crystal	space group	case	theory	remark	V/N [A^3/atom]	measured
AgGa5Te8	P-42m	-	PET-OMat-S (machine-learned potential)	-	32.4	-
monoclinic AlBN$_{2}$	Cm, #8	+0.5% biaxial strain in the (100) plane	rev-vdW-DF2	-	9.1	-
Y2ScInN4	I4/mmm	at 3 GPa	r²SCAN	-	13.2	-
tetragonal NaCl$_{2}$	I4/mmm, #139	-	HSE06	-	28.6	-
hexagonal Ca$_{3}$NBi	P6$_{3}$/mmc, #194	-	r2SCAN50	-	24.8	Ca3NBi (Pm-3m): volume = 23.36 Å³/atom (diffraction)
cubic Pd$_{2}$AgZn	Fm$\bar{3}$m, #225	at 16 GPa	SCAN+rVV10	-	13.6	-
monoclinic Cd$_{2}$Si$_{2}$P$_{3}$As	C2, #5	-	MACE-MPA-0 (machine-learned potential)	-	22.5	-
cubic LiAg$_{2}$Ge	Fm$\bar{3}$m, #225	-	PBEsol	-	15.6	volume = 15.82 Å³/atom (diffraction)
Mg3ZrCu4	Im-3m	-	PET-OMat-S (machine-learned potential)	-	16.4	-
Pd4AuIn	C2/m	-	r2SCAN+SOC	-	16.0	-
double perovskite Ba$_{2}$ErSbO$_{6}$	-	-	r²SCAN	-	14.9	volume = 14.80 Å³/atom (diffraction)
tetragonal Hf$_{3}$V$_{3}$C$_{5}$N	P4/mmm, #123	-	HSE12	doubtful	10.9	-
orthorhombic Zn$_{2}$SO	Pmc2$_{1}$, #26	-	r²SCAN	-	15.3	-
AlB2-type scandium diboride	-	-0.8% biaxial strain in the (0001) plane	PBEsol	-	9.7	unstrained ScB2 (P6/mmm): volume = 10.08 Å³/atom (diffraction)
rhombohedral RbReCl$_{6}$	R$\bar{3}$, #148	+0.5% biaxial strain in the (10-10) plane	PBEsol	-	26.4	-
monoclinic PtPdTl	C2/m, #12	-	PET-OMat-S (machine-learned potential)	-	17.9	-
rhombohedral Ga$_{2}$Al$_{3}$N$_{3}$P$_{2}$	R3m, #160	-	PBEsol	-	14.1	-
monoclinic HZO (HfZrO$_{4}$)	P2$_{1}$/c, #14	-	PBEsol	-	12.5	-
Cu3PSe4	I-42m	-	SevenNet-0 (machine-learned potential)	-	21.0	Cu3PSe4 (Pmn21): volume = 20.45 Å³/atom (diffraction)
tetragonal Ta$_{2}$Ru	P4/mmm, #123	-	PET-MAD-S 1.6 (machine-learned potential)	-	16.5	-
TiPdNiIn	F-43m	-	HSE06	-	15.2	-
SnGeSeTe	P21/m	-1% uniaxial strain along [010]	rVV10	-	29.8	-
tetragonal Fe$_{2}$CuAl$_{3}$	P4/mmm, #123	+1.5% uniaxial strain along [110]	PBEsol	-	12.0	-
LaOsSi3	I4mm	-1% biaxial strain in the (001) plane	HSE06	-	17.9	-
TaW4Ti	Cmm2	-	PBEsol	-	16.0	-
tetragonal Sr$_{2}$SbH	P4/nmm, #129	-	r²SCAN	-	27.3	-
tetragonal SrLi$_{2}$O$_{2}$	I4$_{1}$/amd, #141	-	rigid-ion Morse (force field)	-	13.9	-
Ba2TaNbO6	Fm-3m	-	PET-OMAD-S (machine-learned potential)	-	13.6	-
tetragonal InAl$_{2}$P$_{3}$	I$\bar{4}$m2, #119	+3% uniaxial strain along [001]	PBEsol	-	22.2	-
rhombohedral Al$_{3}$BAs$_{4}$	R3m, #160	-	r²SCAN	-	20.7	-
Zr2AgAuZn2	P-6m2	at 7.5 GPa	PET-MAD-S 1.6 (machine-learned potential)	-	16.8	-
K2AlTlI6	R3	-	r²SCAN	-	43.1	-